Simulation summary

## Ca2YInSe5 (Cmc21)
PBEsol results
conduction-band effective mass: 0.39 mₑ

## trigonal CoCuIn3 (P3m1, #156)
PBE results
atomic volume: 19 A^3/atom

## tetragonal TaVSe5 (I4mm, #107)
PBE results
density of states N(E) averaged over approximately E_F ± 0.2 eV: 0.543 states/eV per atom
spin polarization near the Fermi level: 51.37 %

## C11b TaNi2, P = 6 GPa
PBE results
atomic volume: 13 A^3/atom
measured: TaNi2 (I4/mmm) at ambient pressure: volume = 13.11 Å³/atom (diffraction)

## trigonal MoSiC2 (P3m1, #156)
r2SCAN+SOC results
atomic volume: 12 A^3/atom

## Sc2LaAlO6 (R3)
LDA results
hole effective mass (harmonic mean over directions): 2.059 mₑ

## tetragonal CrNi4 (I4/m, #87)
PBE+D2 results
calculated band gap E_g: 0.0 eV

## Li4NbO4 (I4/m), +1% biaxial strain in the (001) plane
PBEsol results
ε_zz (z normal to the (001) plane): -0.846 %

## monoclinic Ag3Cu5O4 (C2, #5)
r²SCAN results
Ag-site bond distance averaged over the first neighbor shell: 2.252 Å

## orthorhombic Ti3VO8 (Cmmm, #65), starting from Cmmm polymorph 1
r²SCAN results
total magnetic moment per atom: 0.1 Bohr magnetons per atom

## Ga2TeSe, 2D form, uniaxial Δa/a_0 = +4.5%, with a the shortest lattice vector
r²SCAN results
calculated direct gap E_g,dir: 1.528 eV

## rock-salt CsH (Fm-3m, #225)
PET-MAD-S 1.6 (machine-learned potential) results
atomic volume: 32 A^3/atom
measured: volume = 32.40 Å³/atom (diffraction)